[G0W0 with spin-orbit coupling] beta-strontium bromide: calculated electronic band gap = 6.64 eV
[rev-vdW-DF2] IrS2 (P-3m1): formation energy = -0.35 eV atom⁻¹ [observed: IrS2 (Pnma): formation enthalpy = -138 kJ/mol]
[r2SCAN meta-GGA] tantalum monocarbide (P63/mmc): r.m.s. velocity on the Fermi surface = 4.92 10⁵ m/s, ωp,a = 3.02 eV, plasma frequency ωp along b = 3.02 eV, c-axis plasma frequency = 3.12 eV
[r2SCAN meta-GGA] RbNaMgBr2Cl2 (Pmc21): V/N = 27.2 Å^3/atom
[HSE06 hybrid DFT] B2Te2O9 (P2/c): V/N = 14.2 Å^3/atom
[HSE06 hybrid DFT] Ca2Ti3O8 (R-3m): calculated minimum direct band gap = 4.33 eV
[r2SCAN meta-GGA] Nb6Bi (P4/nmm): ρ = 9.07 g/cm³, energy above the convex hull of competing phases = 26 meV atom⁻¹, E_coh per atom = 5.84 eV atom⁻¹, density of states at the Fermi level = 1.12 per eV per atom
[r2SCAN, harmonic] Ti3BeB5 (R32): lowest optical phonon frequency ω_opt(Γ) in r2SCAN (< 0 if imaginary) = 287 cm^-1, highest Γ-point phonon frequency without LO-TO splitting (r2SCAN) = 900 cm^-1, ω_min at cell-doubling q-points (r2SCAN, negative if imaginary) = 230 cm^-1, phonon ω_min (r2SCAN, negative if imaginary, else 0) = 0 cm^-1, highest phonon frequency calculated with r2SCAN = 904 cm^-1, average phonon frequency (r2SCAN) = 532 cm^-1
[r2SCAN meta-GGA] Ca2La(O2)2F3 (Cmcm): ρ = 4.22 g/cm³, E_coh per atom = 5.30 eV atom⁻¹
[r2SCAN meta-GGA] Fe2IrH6 (P21/c): formation energy = 0.14 eV atom⁻¹
[AMSET in r2SCAN with spin-orbit coupling] Ga3AlO6 (Cm), temperature: 300, carriers: electrons, doping: 19: AMSET electron drift mobility at room temperature = 202 cm²/Vs, thermoelectric power from AMSET for 10¹⁹ electrons/cm³ at room temperature = -128 μV K⁻¹, maximum n-type power factor at room temperature (AMSET) = 3.5 μW/(cm K²)
[r2SCAN meta-GGA] Ac2O3 (Pnma), (100) surface: ionization potential = 4.84 eV
[HSE06+D3] YIrSeS2 (Pnma): net magnetic moment μ = 0.00 Bohr magnetons per atom
[r2SCAN meta-GGA] La3YSn4O14 (R-3m): V/N = 13.7 Å^3/atom
[Boltzmann equation in PET-MAD, on a structure that the potential relaxed and DFT didn't] Al2SiO5 (Pnma), temperature: 600: off-diagonal share of the lattice thermal conductivity at 600 K in an MLIP-based BTE calculation = 14.72 %, MLIP-BTE ratio of four-phonon to total scattering for heat-conducting modes at T = 600 K = 11.0 %, phonon MFP at 50% of cumulative κL at 600 K from the Boltzmann transport equation with an MLIP = 12.9 nm, κL along a at 600 K (MLIP, BTE) = 6.49 W m⁻¹ K⁻¹, phononic thermal conductivity κph parallel to the crystallographic b axis at 600 K from the BTE with a machine learning potential (MLP) = 6.42 W m⁻¹ K⁻¹, κL along c at 600 K (MLIP-BTE) = 11.38 W m⁻¹ K⁻¹
[HSE06 hybrid DFT] GaN (Pm-3n): formation energy = -0.41 eV atom⁻¹ [observed: GaN (P63mc): formation enthalpy = -37.7 kcal/mol, or -0.817 eV/atom (standard heat of formation extracted from N2 equilibrium pressure curve, equilibrium N2 pressure)]
[a learned potential, quasi-harmonic to first order, on a structure that the potential relaxed and DFT didn't] V3Co2SiO (Fd-3m): mean linear thermal expansivity at room temperature calculated with a machine-learned force field (MLFF) = 8.9 ppm/K, mean αL (ML potential, 300–1000 K) = 9.9 ppm/K, mean Grüneisen constant at room temperature using a machine-learned force field = 1.81, thermal pressure coefficient at room temperature from a machine-learning potential = 5.91 MPa/K, lattice thermal expansion coefficient (1/a)(da/dT) at room temperature with an ML potential = 8.9 ppm/K, b-axis CTE at room temperature (ML potential) = 8.9 ppm/K
[phonons at Γ and the response to a field (r2SCAN)] IrZnGa2 (P42nm), temperature: 600, bands: hse06, carriers: holes, doping: 19: low-frequency dielectric constant used as input to AMSET = 30.4, polar phonon effective energy ħω_eff = 21 meV
[a learned potential, on a structure that the potential relaxed and DFT didn't] Cu6In7N8 (P-4m2): MLIP-relaxed volume (no DFT relaxation) = 14.00 Å^3/atom, E_f (MLIP energy and geometry, not DFT-relaxed) = 0.140 eV atom⁻¹, MLIP energy above competing phases (MLIP-relaxed structure, no DFT relaxation) = 195 meV atom⁻¹
[r2SCAN meta-GGA] Sr2Bi2CuTi3O12 (C2), (110) surface: specific surface energy = 0.94 J m⁻²
[G0W0 with spin-orbit coupling] chalcopyrite magnesium silicon arsenide: calculated electronic band gap = 2.08 eV [observed: optical gap = 1.83 eV (at an unstated temperature)]
[r2SCAN meta-GGA] Tl4PbBi3 (Im-3m): V/N = 30.9 Å^3/atom
[r2SCAN meta-GGA] TaBi7H2 (P-3): ρ = 9.68 g/cm³, energy above the convex hull of competing phases = 132 meV atom⁻¹, E_coh per atom = 2.78 eV atom⁻¹, density of states at the Fermi level = 0.21 per eV per atom
[r2SCAN+rVV10] Tb3ZrS6 (Pnnm): V/N = 20.9 Å^3/atom